r²SCAN predicts that Li2CoO2 [P-3m1] has a volume of 8.5 A^3/atom.

r²SCAN predicts that monoclinic lithium zirconate [C2/c] (without spin polarization) has a volume of 10.1 A^3/atom.

r²SCAN+D4 gives WSeS (tungsten sulfoselenide) [P-3m1] a volume of 19.5 A^3/atom.

r²SCAN gives NaZr3N4 [Cmmm] a volume of 12.2 A^3/atom.

HSE06 predicts that Ga5As3Te3 [Cm] has a volume of 26.5 A^3/atom.

r²SCAN predicts that Zr5CuIn3 [P-62m] (no spin) has a volume of 21.4 A^3/atom.

r²SCAN+rVV10 predicts that RuIn3Al8Sb12 [P1] has a volume of 30.1 A^3/atom.

r²SCAN+rVV10 predicts that ordered MgSe0.5S0.5 [I-42d] has a volume of 24.2 A^3/atom.

PBEsol gives MgNbFe4 [F-43m] a volume of 12.6 A^3/atom.

r²SCAN+rVV10 gives La5InTe4 [I4/m] a volume of 34.2 A^3/atom.

Experiment gives SnTe (Fm-3m) a volume of 31.55 Å³/atom (diffraction). r²SCAN+rVV10 gives SnTe (tin telluride) [Pnma] a volume of 32.4 A^3/atom.

r²SCAN gives Ti3VN4 [Pm-3m] a volume of 9.4 A^3/atom.

r²SCAN gives ZrIrZn [Pnma] a volume of 17.1 A^3/atom.

HSE06 gives Zn2AlO2N [Imm2] a volume of 11.3 A^3/atom.

r²SCAN gives ordered In0.5Al0.5O [Pna21] a volume of 14.4 A^3/atom.

r²SCAN0 predicts that Rb16Hg7MnF32 [P4/mmm] has a volume of 19.9 A^3/atom.

r²SCAN gives ordered CoGe0.25Si0.75 [P21/m] (without spin polarization) a volume of 11.7 A^3/atom.

HSEsol gives Mg8Hg3RuS12 [P1] a volume of 22.9 A^3/atom.

r²SCAN predicts that ScInO [R-3m] has a volume of 17.6 A^3/atom.

r²SCAN gives Mg5Pt3 [C2/m] a volume of 17.6 A^3/atom.

r²SCAN gives Pt7In3 [C2/m] a volume of 16.5 A^3/atom.

r²SCAN predicts that Co12Pt17 [I-43m] has a volume of 13.7 A^3/atom.

r²SCAN predicts that Cr3Ni5 [Cmmm] has a volume of 11.3 A^3/atom.

r²SCAN gives Y3AgN [Imma] a volume of 21.7 A^3/atom.

r²SCAN predicts that Mg8CrPd40Sb7 [I4/mmm] has a volume of 16.8 A^3/atom.

revTPSS predicts that CrAl6 [Cmcm] has a volume of 15.5 A^3/atom.

r²SCAN gives Mo2Co21B6 [Fm-3m] a volume of 9.7 A^3/atom.

r²SCAN gives Mn2In2Ge [P-3m1] a volume of 19.5 A^3/atom.

r²SCAN+rVV10 gives Dy3Au4Zn2 [Amm2] a volume of 20.3 A^3/atom.

r²SCAN+D4 predicts that Y2Se3 (yttrium(III) selenide) [R-3m] has a volume of 28.7 A^3/atom.

optB86b-vdW gives CdSb4Te7 [P-3m1] a volume of 31.6 A^3/atom.

PBEsol gives Hf3Si2 [P4/mbm] a volume of 17.6 A^3/atom.